hybrid DFT (HSE06) run on copper tin antimonide (CuSnSb2) (I-42d) (remark: doubtful: it includes the strain energy of another functional's geometry) finished: formation energy = 0.07 eV/atom
DFT (PBEsol) run on La-Rh-Ni-Sn compound La3Rh2NiSn3 (P-62m) (remark: without LO-TO splitting) finished: highest zone-center phonon = 193 cm-1
hybrid DFT (HSE06) run on MoN (P63/mmc), +2.4% uniaxial strain along [1-100], other dimensions held finished: calculated band gap = 0.00 eV [experiment: unstrained MoN (phase not stated): band gap 0 eV (a metal, no gap)]
DFT (LDA) run on PbAt2 (P63mc) finished: calculated band gap = 1.39 eV
PET-OMat-S (machine-learned potential) run on ScWN3 (R3c) finished: formation energy = -0.99 eV/atom
SevenNet-0 (machine-learned potential) run on Co5Pd2 (C2/m) (remark: without LO-TO splitting) finished: highest zone-center phonon = 221 cm-1
DFT (r2SCAN) run on Ag2HgSnSe4 (Pmn21), -2% uniaxial strain along [001] finished: volume = 28.0 Å³/atom [experiment: unstrained Ag2HgSnSe4 (Pmn21): volume 27.13 Å³/atom (diffraction)]
DFT (r2SCAN) run on lead magnesium selenide (Pb2MgSe3) (Immm), biaxial ε∥ = +3%, (001) plane finished: calculated band gap = 1.11 eV
DFT (r2SCAN) run on Au-Ag-In compound Au2AgIn (I4/mmm) finished: formation energy = -0.14 eV/atom
hybrid DFT (HSE06) run on thortveitite-type Mn2As2O7, ferromagnetic (100) sheets with alternating magnetization finished: magnetic moment = 0.00 μB/atom
DFT (r2SCAN) run on calcium platinum silver antimonide (Ca2Pt4AgSb3) (P-4m2) finished: density = 10.08 g/cm³, mean distance to the nearest neighbour = 2.769 Å, lattice constant a = 4.559 Å, lattice constant c = 10.57 Å, mean distance from the Pt site to its first shell of neighbours = 2.649 Å
SG4 run on V3Ni (Pm-3n), -3% uniaxial strain along [111] finished: density of states within about 0.2 eV of the Fermi level = 1.446 states/eV per atom, energy relative to the unstrained cell = 8.001 meV/atom, uniaxial stress, positive in tension = -6.880 GPa
DFT (PBEsol) run on U-Hf compound U2Hf (P6/mmm) finished: bulk modulus = 130 GPa
DFT (r2SCAN) run on CaMoO3 (I4/mcm), on the lattice of SrMoO3 finished: reflectance at 589 nm = 68.31 %, refractive index at 589 nm = 0.235, extinction coefficient at 589 nm = 1.200, refractive index at 193 nm = 2.216, extinction coefficient at 193 nm = 0.471
DFT (LDA) run on delafossite CuInO2, [1-100] axis strained uniaxially by -0.5% finished: lowest optical phonon at the zone centre (negative if imaginary) = 118.5 cm⁻¹
BLYP run on Ti-Ta-Mo-Rh compound Ti2TaMoRh2 (P4mm) finished: formation energy = -0.44 eV/atom